First-principles data

compound, symmetry, case, theory, remark, result, experimental value
ordered Ge0.25Si0.75, C2/m, at 4 GPa, PET-OMat-S (machine-learned potential), without LO-TO splitting, highest phonon wavenumber at q = 0 (without LO–TO splitting) 519 cm⁻¹, "Ge0.25Si0.75 (diamond-type random alloy, Fd-3m): highest zone-centre phonon = 502 cm⁻¹ (film, 300 K, Raman scattering)"
TaNbO5, Pmn21, -, LDA, -, harmonic average of the effective mass of holes over crystal directions 2.153 m0, -
KLaSn2O6, P4/mmm, "+3% uniaxial strain along [001], other dimensions held", HSE06@PBE, -, calculated smallest direct gap 3.253 eV, -
GdPt2Si, Pnma, -, PBE+U, -, net magnetization 1.80 μB per atom, -
ZnTiO3, Pna21, -, GGA-PBE, without LO-TO splitting, highest phonon wavenumber at q = 0 (without LO–TO splitting) 750 cm⁻¹, -
VMoSi4, Cmmm, -, GGA-PBE, -, average volume per atom 13.3 Å³/atom, -
HfSiO4, F-43m, -, PET-OMat-S (machine-learned potential), without LO-TO splitting, highest phonon wavenumber at q = 0 (without LO–TO splitting) 1061 cm⁻¹, "HfSiO4 (I41/amd): highest zone-centre phonon = 1022 cm⁻¹ (powder, Raman spectroscopy)"
NdGeSi, Imma, "-4.5% biaxial strain in the (001) plane, other dimensions held", r²SCAN, -, net magnetization 1.10 μB per atom, -
ZnGeAl, P4mm, -, SevenNet-0 (machine-learned potential), doubtful: it relaxed to a cell whose proportions differ from the given one's by over 8%, formation energy 0.14 eV/atom, -
AlB5N3P3, P3m1, -, rev-vdW-DF2, -, formation energy -0.34 eV/atom, -
Na2AgMnF6, Fm-3m, -, MACE-MPA-0 (machine-learned potential), -, average volume per atom 15.8 Å³/atom, -
CoNiSi2P2, R3m, -, MACE-MPA-0 (machine-learned potential), -, elastic tensor component C44 21.64 GPa, -
GeSb2S4, -, sheet, HSE06@PBE, -, calculated smallest direct gap 0.872 eV, -
MgHgTe2, R3m, -, PBE0@PBE, -, calculated bandgap 1.56 eV, -
BaSrTi2O6, Pm, +2.4% biaxial strain in the (100) plane, GGA-PBEsol, -, strain along the (100) plane normal -1.929 %, -
PbSi4C3Ge2, R3m, at 8 GPa, r2SCAN+rVV10, -, DOS within ~0.2 eV of E_F 0.160 states/eV per atom, -
zinc-blende ZnSe, F-43m, -, PET-MAD-S 1.6 (machine-learned potential), -, B_0 61 GPa, bulk modulus = 62.4 GPa
Ca2CdGe, Fmmm, -, revPBE, -, DOS within ~0.2 eV of E_F 0.339 states/eV per atom, -
ThHg2, P63/mmc, -2.4% biaxial strain in the (10-10) plane, r²SCAN, -, c-axis lattice parameter 7.417 Å; density 13.88 g/cm^3; average nearest-neighbor distance ⟨d_NN⟩ 2.971 Å; shortest bond length from Hg to its first coordination sphere 2.859 Å; longest Hg bond length in the first coordination shell 3.669 Å; strain along the (10-10) plane normal 2.457 %, "unstrained ThHg2 (CaIn2 type, P63/mmc): a = 4.822, c = 7.438 Å"
GeSi2, Cm, -0.8% uniaxial strain along [010], GGA-PBE, -, average volume per atom 23.1 Å³/atom, -
Pb2ZrTiO6, P4mm, -, r²SCAN, doubtful: it includes the strain energy of another functional's geometry, formation energy -2.62 eV/atom, -
Au3TaS2Te2, Cmm2, -0.8% biaxial strain in the (010) plane, HSE06@PBE, -, calculated bandgap 1.40 eV, -
wurtzite CuCl, P63mc, -, r²SCAN, -, calculated bandgap 1.08 eV, CuCl (F-43m): band gap = 3.3 eV (approximate)
In3GaN4, P3m1, -1% biaxial strain in the (0001) plane, GGA-PBEsol, -, average volume per atom 14.3 Å³/atom, -